First-principles data

* UIr2Si2 (space group P4/nmm): MACE-MPA-0 (machine-learned potential) (remark: not the ground state) average volume per atom 16.8 Å³/atom; vs expt.: volume = 16.25 Å³/atom (diffraction)
* Nb2Rh9Zn (space group P4/mmm), neutral Nb(Zn), 48-atom cell, from the pure elements: GGA-PBEsol defect formation energy -1.70 eV